{"compound": "Sc3LiAl2", "space_group": "P4/mmm", "method": "r2SCAN", "formation energy from the elements [eV/atom]": -0.30}
{"compound": "Sc4InSnC2", "space_group": "P-6m2, hexagonal", "method": "HSE06", "average volume per atom [A^3/atom]": 18.3}
{"compound": "Ag3LuBr6", "space_group": "R3, rhombohedral", "method": "r2SCAN", "mass density [g/cm³]": 5.750, "mean NN distance [Å]": 2.773, "a-axis length [Å]": 7.111, "lattice constant c [Å]": 19.35, "average of the 6 shortest interatomic distances from the Ag site [Å]": 2.892}
{"compound": "Y4Au3Li", "space_group": "P4/mmm, tetragonal", "method": "r2SCAN", "lowest zone-center optical phonon frequency (negative if imaginary) [cm-1]": 37.44}
{"compound": "In3AlPAs3", "space_group": "Pmm2, orthorhombic", "system": "at a pressure of 4 GPa", "method": "B3LYP", "average volume per atom [A^3/atom]": 25.7}
{"compound": "GeCu2O4", "space_group": "C2/c, monoclinic", "system": "+2.4% uniaxial deformation along [100], cell otherwise fixed", "method": "MACE-MPA-0+D3(BJ) (machine-learned potential)", "remark": "without LO-TO splitting", "highest-frequency Γ mode without LO–TO splitting [cm-1]": 647}
{"compound": "Cs2AgAuTiS4", "space_group": "C222, orthorhombic", "system": "at a pressure of 1.5 GPa", "method": "WC", "calculated minimum vertical band gap [eV]": 1.831}
{"compound": "CsKCaH4", "space_group": "I4mm, tetragonal", "method": "PBEsol+D3(BJ)", "Debye temperature ΘD from the average sound velocity [K]": 267.7}
{"compound": "Sc2GaAlN4", "space_group": "P4/mmm, tetragonal", "method": "r2SCAN", "calculated minimum vertical band gap [eV]": 1.231}
{"compound": "CuHg2AlS4", "space_group": "I-42m, tetragonal", "method": "OFR2", "average volume per atom [A^3/atom]": 21.7}
{"compound": "CuV2O6", "space_group": "P-1, triclinic", "system": "uniaxial [001] strain of -1%", "method": "HSE06", "largest local spin magnetic moment μ_spin [μ_B]": 0.768, "energy relative to the unstrained structure [meV per atom]": 0.271, "uniaxial tensile stress (negative in compression) [GPa]": -0.574, "measured": "unstrained CuV2O6 (triclinic, P-1): ordered moment 0.7 μB (for Cu, 0 K, powder neutron diffraction with NMR extrapolation)"}
{"compound": "CaMnF6", "space_group": "R-3, rhombohedral", "system": "uniaxial [0001] strain of -1.5%", "method": "r2SCAN", "calculated VBM–CBM gap [eV]": 3.58}
{"compound": "RbNbSe3", "space_group": "Cmc21", "system": "+2% biaxial strain in the (001) plane, other dimensions held", "method": "PBEsol", "remark": "without LO-TO splitting", "highest-frequency Γ mode without LO–TO splitting [cm-1]": 313}
{"compound": "Hg2SnGeAs2P2", "space_group": "C2, monoclinic", "method": "r2SCAN", "average volume per atom [A^3/atom]": 25.4}
{"compound": "Ti2TaMo3", "space_group": "Cmmm, orthorhombic", "system": "uniaxial [100] strain of -1%", "method": "PBEsol", "calculated VBM–CBM gap [eV]": 0.00}
{"compound": "Ga6N2SbAs3", "space_group": "P1, triclinic", "method": "HSE06", "average volume per atom [A^3/atom]": 19.2}